First-principles data

According to GFN1-xTB (tight binding), trigonal Al₂PAs [P3m1, #156] (at 1.5 GPa) has a volume per atom of 21.0 Å^3/atom.
At the GFN1-xTB (tight binding) level, trigonal Sn₂GeSi [P3m1, #156] (+0.75% biaxial strain in the (0001) plane) shows a volume per atom of 28.2 Å^3/atom.
According to DFT (PBEsol), orthorhombic FeCo₂Ga [Cmmm, #65] (+2% biaxial strain in the (001) plane) has a volume per atom of 11.6 Å^3/atom. In the lab, unstrained FeCo2Ga (Fm-3m) shows a volume of 11.80 Å³/atom (diffraction).
At the DFT (PBE) level, PtPdSi2 [Pmn21] shows a volume per atom of 15.2 Å^3/atom.